First-principles data

Cu2HgSnTe4 (space group I-42m), +0.75% biaxial strain in the (001) plane by r2SCAN+D3(BJ)-ATM -> V/N 30 Å3/atom
AlGeNi (space group #216) by PET-OMAD-S (machine-learned potential) -> V/N 14 Å3/atom
ClCsKO2 (space group #8) by HSEsol+SOC -> V/N 27 Å3/atom
AuH5Rb2 (space group #107) by WC -> V/N 19 Å3/atom
PtS4Se2Sn2 (space group #12), (100)-plane biaxial strain: +0.5% by rVV10 -> V/N 23 Å3/atom
SiTiZn2 (space group #123), (001)-plane biaxial strain: +1% by HSEsol -> V/N 14 Å3/atom
BaCaGe2O6 (space group #225) by SCAN -> V/N 11 Å3/atom
AsRhTi (space group #216) by MS2 -> V/N 17 Å3/atom; vs measured: AsRhTi (Pnma): volume = 14.88 Å³/atom (diffraction)
GaAl3SbAs3 (space group R3m), -1.2% uniaxial strain along [1-100] by GFN1-xTB (tight binding) -> V/N 23 Å3/atom
As2AuBa2Li (space group #187), (10-10)-plane biaxial strain: +2% by r2SCAN+rVV10 -> V/N 28 Å3/atom
Br4In3K (space group #65) by rev-vdW-DF2 -> V/N 36 Å3/atom
Ag2AlY (space group #225) by PET-OMat-S (machine-learned potential) -> V/N 20 Å3/atom